We ran PET-MAD-S 1.6 (machine-learned potential) on rhombohedral ZrSi2N4 in R3m and found that its atomic volume is 10.5 Å³/atom. When δ-WN is calculated with PBEsol, the atomic volume is 10.1 Å³/atom. In the lab, it shows a volume of 10.23 Å³/atom (diffraction). We ran PBEsol on β-Sn in I41/amd (+1% biaxial strain in the (001) plane) and found that its lattice constant a is 5.887 Å, its c is 3.142 Å, its ρ_calc is 7.242 g/cm3, its mean nearest-neighbour distance is 3.047 Å, its d_min(Sn–first shell) is 3.047 Å and its longest Sn–neighbour distance in the first coordination sphere is 3.142 Å. In experiments on unstrained Sn (white tin (tetragonal), I41/amd), the density is 7.31 g/cm³. In experiments on unstrained Sn (β, I41/amd), a = 5.831, c = 3.182 Å. When tetragonal RuO2 in I41/amd is calculated with PBEsol, the density of electronic states g(E) within roughly 0.2 eV on either side of the Fermi level is 0.663 states/eV per atom and the ΔE (vs. Pa-3 phase) is 164.6 meV per atom. When Hf4SnGeSi2O16 in P-4m2 (+0.8% uniaxial strain along [001]) is calculated with PBEsol, the lattice constant a is 6.627 Å, the c is 6.290 Å, the ρ_calc is 7.319 g/cm3, the mean nearest-neighbour distance is 1.798 Å, the d_min(O–first shell) is 1.644 Å and the longest O–neighbour distance in the first coordination sphere is 2.397 Å. We ran PBEsol on Ba2YNbO6 in Fm-3m (+0.75% biaxial strain in the (110) plane) and found that its calculated E_g (direct) is 2.855 eV. Experimentally, unstrained Ba2YNbO6 (Fm-3m) has a band gap of 3.8 eV (powder, diffuse reflectance). We ran PBEsol on Au2P3 in C2/m (+1.6% uniaxial strain along [010], other dimensions held) and found that its mean nearest-neighbour distance is 2.274 Å, its d_min(Au–first shell) is 2.351 Å and its longest Au–neighbour distance in the first coordination sphere is 2.360 Å. When tetragonal Sr2ZrRuO6 in I4/m (uniaxial [001] strain of +1.6%) is calculated with PBEsol, the lattice constant a is 5.605 Å, the c is 8.202 Å, the ρ_calc is 5.974 g/cm3, the mean nearest-neighbour distance is 2.114 Å, the d_min(Zr–first shell) is 2.059 Å and the longest Zr–neighbour distance in the first coordination sphere is 2.097 Å. We ran PBEsol on CaPbTi2O6 in P4/mmm (at 4 GPa) and found that its atomic volume is 11.5 Å³/atom. When Ga3AlAs4 in I-42m (+1.5% biaxial strain in the (100) plane, other dimensions held) is calculated with r²SCAN, the total energy per atom referenced to zero strain is 4.859 meV per atom and the average in-plane stress (tensile positive) is 2.350 GPa. When trigonal NbSiC2 in P3m1 (biaxial ε_∥ = -1.6%, (0001) plane) is calculated with PBEsol, the density of electronic states g(E) within roughly 0.2 eV on either side of the Fermi level is 0.280 states/eV per atom. When monoclinic BiSbO4 in P21/c is calculated with PBE+D3(BJ), the hole effective mass m_h* harmonically averaged over directions is 1.185 mₑ.